Computed values

Calculations on SbB2N3 (space group Fmm2) with LDA (remark: doubtful) yield a mean density of states in a window of roughly ±0.2 eV centred on EF of 0.168 states/eV per atom.

Calculations on ZrSiO₄ (zirconium silicate) (space group F4̄3m) with SCAN yield an electron effective mass of 0.67 m₀.

With PBEsol, we obtain for VY₂PO₈ (space group I4̄m2) ((001) biaxial strain, ε = -1%) a V/N of 12.4 Å3/atom.

Calculations on ScNbO₄ (scandium niobate) (space group P4̄m2) (under an applied pressure of 2 GPa) with GW (G0W0@PBE) yield a calculated band gap Eg of 3.01 eV. When ScNbO4 (monoclinic wolframite-type, P2/c) at ambient pressure is measured, the band gap is 4.8 eV (powder, UV-vis diffuse reflectance).

With SCAN, we obtain for TiSi (titanium monosilicide) (space group Fm3̄m) a V/N of 16.4 Å3/atom.

Calculations on ScTlK₂Br₆ (space group Fm3̄m) (in the K₂TlGaBr₆ lattice) with PBEsol yield a calculated lowest direct bandgap of 2.380 eV.

Calculations on Ru₂K₃OBr₁₀ (space group I4/mmm) with PBEsol yield a mean density of states in a window of roughly ±0.4 eV centred on EF of 0.500 states/eV per atom.

With AM05, we obtain for InAlO₃ (space group R3c) (under biaxial strain of +1.6% in the (0001) plane, other dimensions fixed) (remark: doubtful) a hole effective mass (harmonic mean over directions) of 3.522 m₀.

With vdW-DF-cx, we obtain for ZrHfSi2 (space group P21/m) (remark: doubtful: it includes the strain energy of another functional's geometry) a formation energy from the elements of -0.94 eV atom⁻¹.

With PBEsol, we obtain for Mn₆O (space group P3̄1m) (uniaxial strain ∥ [0001]: +1%) a mean density of states in a window of roughly ±0.2 eV centred on EF of 1.182 states/eV per atom, a ΔE vs. the undeformed cell of 1.023 meV atom⁻¹ and a uniaxial stress (tension positive) of 2.988 GPa.

With PBE, we obtain for In₂LaN₃ (space group P3̄m1) (remark: without LO-TO splitting) a top zone-centre optical mode of 507 cm⁻¹.

With PBE+U, we obtain for Ni₂Sr₃Ge₄O₁₄ (space group C2) a cell length a of 14.89 Å, a unit cell dimension b of 8.114 Å, a c-axis lattice parameter of 5.256 Å and a conventional unit-cell parameter β of 94.40 degrees.

With PBE, we obtain for ordered NiSi₀.₂₅Ge₀.₇₅ (space group Pm) ((010) biaxial strain, ε = +3%) a calculated band gap Eg of 0.00 eV.

Calculations on B13C2 (space group R-3m) (+1.5% biaxial strain in the (10-10) plane) with r2SCAN yield a c-axis lattice parameter of 12.27 Å, a density ρ of 2.394 g/cc, a mean NN distance of 1.652 Å, a d_min(C–first shell) of 1.444 Å, a maximum first-shell bond length around carbon of 1.620 Å and an out-of-plane strain ε⊥ for the (101̄0) orientation of -0.501 %. In experiments on unstrained B13C2 (rhombohedral, R-3m), a = 5.67, c = 12.19 Å (hexagonal axes). In experiments on unstrained B6.5C (alloy, R-3m), the density is 2.44 g/cm³ (X-ray).

With PBEsol, we obtain for TaNb5AsP5 (space group Cm) (+1.5% biaxial strain in the (010) plane) a cell length a of 12.01 Å, a unit cell dimension b of 3.288 Å, a c-axis lattice parameter of 10.19 Å, a density ρ of 7.535 g/cc, a mean NN distance of 2.535 Å and a d_min(Nb–first shell) of 2.522 Å.

With PBE+U, we obtain for EuYPt (space group Pnma) a cell length a of 7.925 Å, a unit cell dimension b of 4.780 Å and a c-axis lattice parameter of 8.812 Å.

Calculations on InSbTe₃ (space group P1̄) with PBE+D3(BJ) yield a V/N of 30.7 Å3/atom.

With PBEsol, we obtain for MgZnAl4O8 (space group F-43m) an electron effective mass of 0.36 m₀.

With LDA, we obtain for ZrCuKS₃ (space group Cmcm) (remark: doubtful: it includes the strain energy of another functional's geometry) a formation energy from the elements of -1.41 eV atom⁻¹.

With PBE, we obtain for CaZn2S2Te (space group Imm2) (remark: without LO-TO splitting) a top zone-centre optical mode of 298 cm⁻¹.

Calculations on MgHg₂Te₃ (space group Imm2) with PET-OMat-S (machine-learned potential) yield a lowest optical phonon frequency at Γ (imaginary shown as negative) of 23.53 cm⁻¹.

With PBEsol, we obtain for orthorhombic nickel germanide a lowest optical phonon frequency at Γ (imaginary shown as negative) of 107.5 cm⁻¹.

Calculations on SnGeSi₄O₁₂ (space group C2) ((001) biaxial strain, ε = -1.6%) with MS2 (remark: doubtful: it includes the strain energy of another functional's geometry) yield a ΔE vs. the undeformed cell of 1.812 meV atom⁻¹.

Calculations on MoCo2Al (space group Fm-3m) with PBE yield a net magnetization of 0.69 μ_B/atom.

With SCAN, we obtain for RhCo11 (space group Pmm2) (at 20 GPa) a net magnetization of 1.60 μ_B/atom.

Calculations on HfZrO4 (space group P-4m2) (+3% uniaxial strain along [001]) with PET-OMAD-S (machine-learned potential) yield a ΔE vs. the undeformed cell of 8.025 meV atom⁻¹ and a uniaxial stress (tension positive) of 7.403 GPa.

Calculations on TiZrPbSrO₆ (space group Pmm2) with PBE yield a hole effective mass (harmonic mean over directions) of 0.540 m₀.

Calculations on ordered Ba₀.₂₅Ca₁.₇₅ZnS₃ (space group Pm) (in the BaSr₇Zn₄S₁₂ lattice) with PBE yield a mean NN distance of 2.551 Å and an average distance from the Ca site to the atoms in its nearest-neighbour shell of 3.155 Å.

With PBEsol, we obtain for InScZnO4 (space group R3m) a V/N of 12.5 Å3/atom.

Calculations on rhombohedral trinickel diselenide (space group R32) ((0001) biaxial strain, ε = -1.5%) with revPBE yield a mean density of states in a window of roughly ±0.2 eV centred on EF of 0.398 states/eV per atom.

With PBE, we obtain for Co₄GePt (space group P6̄m2) a mean density of states in a window of roughly ±0.2 eV centred on EF of 1.198 states/eV per atom, a spin polarisation near the Fermi level of -56.52 % and a maximum site-projected spin moment of 1.710 Bohr magnetons.

Calculations on SnTaPb₂O₆ (space group P4/mmm) with PBE yield a V/N of 14.3 Å3/atom.